crystal & space group & case & functional & remark & result & lab value \\
\hline
NbZrO$_4$ & P-4m2 & - & LDA & - & density ρ 6.606 g/cm^3; mean nearest-neighbor separation 2.055 Å; unit-cell parameter a 3.533 Å; lattice constant c 4.996 Å; average of the 8 shortest interatomic distances from the Nb site 2.152 Å & - \\
NiCoSi$_4$ & C2/m & - & PBE & - & density ρ 4.902 g/cm^3; mean nearest-neighbor separation 2.313 Å; unit-cell parameter a 12.61 Å; unit-cell edge length b 3.800 Å; lattice constant c 6.601 Å; β angle of the conventional unit cell 99.97 ° & - \\
cubic CsPbF3 & Pm-3m & - & PBE & - & density ρ 5.620 g/cm^3; mean nearest-neighbor separation 2.651 Å; unit-cell parameter a 4.896 Å; average of the 2 shortest interatomic distances from the F site 2.448 Å & density = 6 g/cm³, a = 4.8 Å \\
rock salt ScSb & - & +1% [001] uniaxial strain & LDA & - & density ρ 5.772 g/cm^3; mean nearest-neighbor separation 2.873 Å; distance from antimony to the closest atom in its first coordination shell 2.873 Å; d$_{max}$ from Sb to its first coordination shell 2.905 Å; average lateral strain -0.117 % & - \\
cubic BaTiO3 & Pm-3m & -3% biaxial strain in the (110) plane & PBE & - & density ρ 6.236 g/cm^3; mean nearest-neighbor separation 2.129 Å; distance from oxygen to the closest atom in its first coordination shell 1.948 Å; d$_{max}$ from O to its first coordination shell 1.997 Å; strain along the (110) plane normal 1.797 % & unstrained BaTiO3 (cubic, Pm-3m): density = 6.02 g/cm³ \\
Pt2AgZn & P4/mmm & - & PBE & - & density ρ 15.01 g/cm^3; mean nearest-neighbor separation 2.711 Å; unit-cell parameter a 2.862 Å; lattice constant c 7.611 Å; average of the 12 shortest interatomic distances from the Ag site 2.887 Å & - \\
ZrSrO$_3$ & P4mm & - & PBE & - & density ρ 5.145 g/cm^3; mean nearest-neighbor separation 2.187 Å; unit-cell parameter a 4.162 Å; lattice constant c 4.227 Å; minimum distance from Zr to any other atom 2.024 Å & ZrSrO3 (Pnma): density = 5.48 g/cm³ \\
fluorite-type In$_2$Au & - & - & PBE & doubtful & density ρ 9.460 g/cm^3 & density = 10.3 g/cm³ \\